Compound  Symmetry  Theory  Remark  Volume per atom [Å³/atom]  observed
barite (BaSO4)  -  PBE  -  15  volume = 14.44 Å³/atom (293 K, diffraction)
filled skutterudite CeOs4P12  -  r²SCAN+D4  -  15  -
OsO2 (osmium oxide)  P4_2/mnm  PBE  -  11  volume = 10.75 Å³/atom (diffraction)
K3Nb2AsSe11  Cc  r²SCAN-L  -  29  volume = 27.76 Å³/atom (diffraction)
OsGe2  C2/m  MS2  -  15  -
Heusler Rh2CuSn  Fm-3m  PBE+D3  -  14  volume = 14.51 Å³/atom (diffraction)
orthorhombic SmAlO3  -  rVV10  -  11  volume = 10.46 Å³/atom (diffraction)
Cs-I  -  PBEsol  -  108  volume = 111.66 Å³/atom (78 K, diffraction)
α-ThSi2-type LaSi2  I41/amd  vdW-DF2  -  24  -
Na3WO4Cl  P4/nmm  vdW-DF3-opt2  -  17  volume = 16.83 Å³/atom (293 K, diffraction)
CdSb (cadmium antimonide)  Pbca  MACE-MPA-0 (a learned potential that was trained on PBE), at its own relaxed structure and not DFT's  -  30  volume = 28.46 Å³/atom (diffraction)
Cs2ZnGe3S8  P2_1/c  BEEF-vdW  it relaxed far from the starting structure  31  volume = 27.55 Å³/atom (293 K, diffraction)
PtS  P42/mmc  HSE06  -  19  volume = 18.36 Å³/atom (diffraction)
rock-salt SnTe  Fm-3m  optB88-vdW  -  33  volume = 31.11 Å³/atom (diffraction)
cubic Laves phase NdIr2  -  rev-vdW-DF2  -  19  volume = 18.33 Å³/atom (diffraction)
Dy4GaSbS9  Aea2  vdW-DF3-opt2  -  21  volume = 21.73 Å³/atom (293 K, diffraction)
Mg2GeSe4  Pnma  r²SCANh  -  24  -
Cs2KMnF6  Fm-3m  MS2  -  19  -
Fe2SiO4  Pnma  r2SCAN  -  11  volume = 10.94 Å³/atom (153 K, diffraction)
diamond-cubic Ge  -  r2SCAN  -  23  volume = 22.64 Å³/atom (298 K, diffraction)
C15 CaAl2  Fd-3m  PBEsol  -  21  volume = 21.49 Å³/atom (diffraction)
K2Mn(SO4)2·2H2O  P-1  vdW-DF3-opt2  -  12  volume = 11.94 Å³/atom (diffraction)
K2Sn2S5 (potassium tin sulfide)  C2/c  r²SCAN0  -  27  -
tausonite (SrTiO3)  -  rev-vdW-DF2  -  12  volume = 11.91 Å³/atom (diffraction)
stannite Cu2CdSnSe4  I-42m  vdW-DF-cx  -  24  volume = 24.26 Å³/atom (diffraction)
CaSnO3  Pnma  PBE  -  13  volume = 12.42 Å³/atom (diffraction)
Y-CsSnI3  -  HSE06+D3  -  42  volume = 43.59 Å³/atom (300 K, diffraction)
C14 Laves phase HfMn2  -  PET-OMat (a learned potential that was trained on PBE), at its own relaxed structure and not DFT's  -  14  volume = 14.79 Å³/atom (diffraction)
gamma'-Bi2MoO6  -  r²SCAN+rVV10  -  15  Bi2MoO6 (Pca21): volume = 13.62 Å³/atom (diffraction)
delta-AuSn  P63/mmc  PBEsol  -  23  volume = 22.35 Å³/atom (diffraction)
rock-salt TiN  Fm-3m  r²SCAN, at 300 K with vibrations  -  10  volume = 9.51 Å³/atom (diffraction)
Rb4Ge(P2S6)2  C2/c  BEEF-vdW  -  30  volume = 27.35 Å³/atom (293 K, diffraction)